We ran DFT-PBE on a (110) slab of elemental silicon-I (H-terminated 9.7 Å slab) and found that its ionisation energy is 4.73 eV. When the (100) surface of stishovite (SiO2) (P42/mnm) (8.4 Å film) is calculated with r²SCAN+rVV10, the ionisation energy is 9.15 eV. As measured, SiO2 (amorphous) has an ionisation energy of 9.4 eV. We ran HSEsol on a (001) slab of rutile (titania) (t_film = 4.4 Å) and found that its ionisation energy is 6.40 eV. Experimentally, it has an ionisation energy of 7.36 eV (single crystal, (001) face, photoelectron spectroscopy). We ran PBE0@PBE on the (100) surface of HInO2 (Pmn21) (6.7 Å film) and found that its ionisation energy is 8.39 eV.